DFT results

| Formula | Symmetry | System | Method | Remark | Result | expt. |
|---|---|---|---|---|---|---|
| ErTiGe | P4/nmm | - | DFT-PBE | 4f moments left out | maximum local moment m_max 0.23 μ_B; magnetization 0.03 T; spin polarization ratio at the Fermi energy (absolute value) 25 %; lowest energy among non-FM spin configurations, referenced to FM 1 meV per magnetic atom | ordered moment 8.6 μB (for Er, give or take 0.2, at 2 K, by neutron diffraction, on a powder), saturation moment per atom 2.767 μB (polycrystal, in a saturating field, 2 K, magnetisation isotherm up to 7 T) |
| Sr₂MnGaO₅ | Ima2 | - | PBEsol+DMFT at 600 K, paramagnetic | - | maximum root-mean-square z component of the instantaneous local moment in DMFT 3.97 μ_B; DMFT long-time local moment along one axis in the paramagnetic state, maximum over sites 3.9 μ_B; DMFT band gap in the paramagnetic phase 1.3 eV | - |
| YRe₂ | R-3m | - | DFT-r2SCAN | - | E_form -0.2 eV per atom | YRe2 (P63/mmc): formation enthalpy -32.45 kcal/mol (298 K) |
| Nb2IrZn2Ga | C2/m | - | DFT-r2SCAN | - | total magnetic moment per atom 0.0 μB per atom | - |
| Ti₅Mn₂N₂ | I4/mmm | - | DFT-r2SCAN | - | volume 12 Å³/atom | - |
| Lu2SiO4S | P4/nmm | - | DFT-PBE | - | volume 15 Å³/atom | - |
| ZnNiCo₃O₈ | R3m | element: Li | the filling of voids (a learned potential's choice of filling) | - | lithium atoms accommodated per host formula unit 1 | - |
| Tb₂Ir₂Zn | Immm | - | DFT-r2SCAN | - | ρ_calc 12.78 g/cm^3; electronic DOS g(E_F) 0.463 per eV per atom | - |
| KSrCuWO₆ | F-43m | - | DFT-r2SCAN | - | maximum local moment m_max 1.01 μ_B; magnetization 0.00 T; lowest energy among non-FM spin configurations, referenced to FM -141 meV per magnetic atom | - |
| LiF (lithium fluoride) | P6₃/mmc | - | DFT-HSE06 | - | total magnetic moment per atom 0.0 μB per atom | - |
| TaNbB₂O₈ | I-4m2 | - | DFT-HSE06 | - | theoretical band gap 4.6 eV | - |
| ScZr₂OsCu₂ | P4/mmm | - | DFT-r2SCAN | - | E_form -0.3 eV per atom | - |
| quartz-type boron arsenate | - | - | DFT-HSE06 | - | total magnetic moment per atom 0.0 μB per atom | - |
| SrBeSbH | P3m1 | - | DFT-r2SCAN | - | E_form -0.7 eV per atom | - |
| MgMn₂P₂ | P-4m2 | - | r2SCAN+rVV10 | - | ρ_calc 3.37 g/cm^3; E_hull (compound itself excluded from the hull) 42 meV atom⁻¹; cohesive energy per atom 3.79 eV per atom | - |
| AlCrTaO₆ | P4₂nm | - | r2SCAN+U | - | E_form -2.8 eV per atom | - |
| In₂TeO₆ (indium tellurate) | P321 | - | r2SCAN+rVV10 | - | volume 12 Å³/atom | - |
| CsInTe₃ | P2₁/c | - | r2SCAN+rVV10 | - | total magnetic moment per atom 0.0 μB per atom | - |
| ordered UAs₀.₅P₀.₅ | C2/c | - | r2SCAN+rVV10 | - | E_form -1.2 eV per atom | - |
| Ag₂Se (silver selenide) | Pn-3m | - | DFT-PBE | - | volume 31 Å³/atom | Ag2Se (P212121): volume 19.86 Å³/atom (290 K, diffraction) |
| LiBeAs | F-43m | - | DFT-HSE06 | - | theoretical min. direct gap 3.65 eV; ρ_calc 3.77 g/cm^3; E_hull (compound itself excluded from the hull) 61 meV atom⁻¹ | LiBeAs (ZrSiS type, P4/nmm): density 3.41 g/cm³ (single crystal) |
| Al₃O₂ | P-3m1 | - | DFT-r2SCAN | - | E_form -2.0 eV per atom | - |
| CrThI₄Br₂ | C2/c | - | r2SCAN+U | - | ρ_calc 4.74 g/cm^3; E_hull (compound itself excluded from the hull) 28 meV atom⁻¹ | - |
| LiCuO | I4/mmm | - | DD-r2SCANH with spin-orbit coupling | - | theoretical band gap 2.8 eV | - |